Calculated properties

Compound, Space group, System, Functional, Atomic volume [A^3/atom], expt.
CoCu2Al3, No. 123, -, PBEsol, 12.3, -
ordered In0.5Ga0.5As, No. 156, -, PBEsol, 25.5, -
Nb3Mn8Al, No. 156, -, PET-OMat-S (machine-learned potential), 12.9, -
BaFe2P2, No. 139, -, PET-MAD-S 1.6 (machine-learned potential), 18.0, volume 18.35 Å³/atom (diffraction)
W5Mo2, No. 69, (100)-plane biaxial strain: +0.75%, EAM (force field), 16.0, -
ordered Hf0.5Zr0.5Se1.5Te0.5, No. 156, (0001)-plane biaxial strain: +1%, rev-vdW-DF2, 26.7, -
rhombohedral KNbO3, -, R3m starting geometry, PBE, 13.4, KNbO3 (P4mm): volume 12.98 Å³/atom (diffraction)
NaNbO3, No. 160, -, PBE, 12.7, NaNbO3 (Pbcm): volume 11.88 Å³/atom (diffraction)
Lu8Te, No. 189, -, PET-OMat-S (machine-learned potential), 28.8, volume 28.74 Å³/atom (diffraction)
TiFeTe4, No. 10, (100)-plane biaxial strain: -1%, rVV10, 26.2, -
kappa-Al2O3, -, (010)-plane biaxial strain: +2.4%, rigid-ion Morse (force field), 8.9, unstrained Al2O3 (Pna21): volume 9.03 Å³/atom (diffraction)
ordered Sn0.5Si0.5O2, No. 44, P = 7.5 GPa, rigid-ion Morse (force field), 18.1, -
K2PdF4, No. 139, -, PBE, 17.9, -
LuLaFe4, No. 216, -, PBEsol, 15.5, -
PtAg3, No. 221, (001)-plane biaxial strain: +1.5%, PBEsol, 16.2, -
cubic SrCoO3, -, nonmagnetic calculation, MS2, 10.8, SrCoO3 (Pm-3m): volume 11.23 Å³/atom (diffraction)
CuAl5, P-3m1, -, PBEsol, 15.3, -
MgSiN2, No. 156, -, PET-MAD-S 1.6 (machine-learned potential), 10.8, -
CuGaTi2O6, No. 123, -, PBE, 11.4, -
SrAl3Ga, No. 22, -, PBE, 22.3, -
HfV3Si8, No. 38, -, PBE, 14.0, -
Cd2SnMgO4, No. 25, -, MACE-MPA-0+D3(BJ) (machine-learned potential), 15.8, -
ordered PtNiSi0.5Ge1.5, No. 6, -, PET-OMat-S (machine-learned potential), 14.9, -
ordered Mg0.5Zn0.5O, No. 115, (001)-plane biaxial strain: +1.2%, PBE, 12.3, -